DFT results

Sc₄MgLi₂Ge₂Si₆O₂₄ (No. 2) by r2SCAN meta-GGA -> volume 11.9 Å3/atom
rock-salt GeS by r2SCAN+D4 -> volume 19.4 Å3/atom [experiment: GeS (Pnma): volume = 20.48 Å³/atom (diffraction)]
Al₂NiDy₂Sr₄O₁₁ (No. 71) by r2SCAN meta-GGA -> volume 12.5 Å3/atom
BaSb₂Te₆Se₄ (No. 20), spin-restricted by r2SCAN meta-GGA -> volume 37.1 Å3/atom
Zr₂CCl₂ (No. 164) by r2SCAN+D4 -> volume 18.6 Å3/atom
AlZnMgBiTe₂ (No. 156) by r2SCAN+rVV10 -> volume 31.1 Å3/atom
AlCuGeSiN₄ (No. 7) by r2SCAN+rVV10 -> volume 10.3 Å3/atom
ZnSi4C4 (P-3m1) by r2SCAN meta-GGA -> volume 11.5 Å3/atom